Crystal & Case & Theory & Remark & Result & measured \\
\hline
filled β-Mn-type Mo3Ni2N & - & r²SCAN & - & lattice constant a 6.609 Å & a = 6.634 Å (diffraction) \\
rock salt GaN with Zn on 16.7% of the cation sites and Ti on 16.7% of the cation sites & stress-free, one quasi-random Ga32Zn8Ti8N48 cell & r²SCAN & not checked against measurements & lattice constant a 4.248 Å & - \\
wurtzite Al0.67Sc0.33N with Ca on 8.33% of the cation sites and O on 8.33% of the anion sites & stress-free, one quasi-random Al28Sc16Ca4N44O4 cell & r2SCAN+rVV10 & not checked against measurements & lattice constant a 3.314 Å; lattice constant c 5.026 Å & - \\
Pca2_1 Hf0.5Zr0.5O2:(La,Ga) with 6.25% La and 6.25% Ga on the cation sublattice and 3.12% charge-compensating V_O on the O sublattice & stress-free, Hf14Zr14La2Ga2O62 SQS supercell, one configuration & r2SCAN+rVV10 & not checked against measurements & lattice constant a 5.261 Å; lattice constant b 5.041 Å; lattice constant c 5.111 Å & - \\
HfO2 doped with 6.25% W (cation-site basis) in the polar orthorhombic Pca2_1 phase, with 3.12% cation vacancies (cation-site basis) as charge compensation & stress-free, Hf29W2O64 SQS supercell, one configuration & HSE06 & not checked against measurements & lattice constant a 5.261 Å; lattice constant b 5.016 Å; lattice constant c 5.052 Å & - \\
wurtzite-structure AlN containing 4.17 at.% zinc and 4.17 at.% zirconium relative to total cations & stress-free, Al44Zn2Zr2N48 SQS supercell, one configuration & PBEsol & not checked against measurements & lattice constant a 3.141 Å; lattice constant c 5.004 Å & - \\
Pca2₁ Hf0.5Zr0.5O2 & (011) film, εxx = εyy = -2%, single SQS cell (Hf16Zr16O64) & r²SCAN & not checked against measurements & lattice constant a 5.161 Å; lattice constant b 5.056 Å; lattice constant c 5.068 Å & - \\
zinc blende GaN with La on 16.7% of the cation sites & stress-free, one quasi-random Ga40La8N48 cell & r²SCAN & not checked against measurements & lattice constant a 4.672 Å & - \\
wurtzite-structure ZnO containing 8.33 at.% lithium and 8.33 at.% indium relative to total cations & stress-free, Zn40Li4In4O48 SQS supercell, one configuration & r2SCAN+rVV10 & not checked against measurements & lattice constant a 3.257 Å; lattice constant c 5.167 Å & - \\
Ga-substituted polar orthorhombic Hf0.5Zr0.5O2 with Ga on 6.25% of cation sites and 1.56% of the O sites vacant to compensate it & stress-free, Hf15Zr15Ga2O63 SQS supercell, one configuration & r2SCAN+rVV10 & not checked against measurements & lattice constant a 5.243 Å; lattice constant b 5.027 Å; lattice constant c 5.060 Å & - \\
wurtzite-structure Al0.67Sc0.33N containing 2.08 at.% zinc and 2.08 at.% silicon relative to total cations & stress-free, Al30Sc16SiZnN48 SQS supercell, one configuration & r²SCAN & not checked against measurements & lattice constant a 3.262 Å; lattice constant c 5.020 Å & - \\
wurtzite-structure AlN containing 8.33 at.% zinc and 8.33 at.% zirconium relative to total cations & (0001) film, εxx = εyy = 0%, single SQS cell (Al40Zn4Zr4N48) & LDA & not checked against measurements & lattice constant a 3.147 Å; lattice constant c 4.974 Å & - \\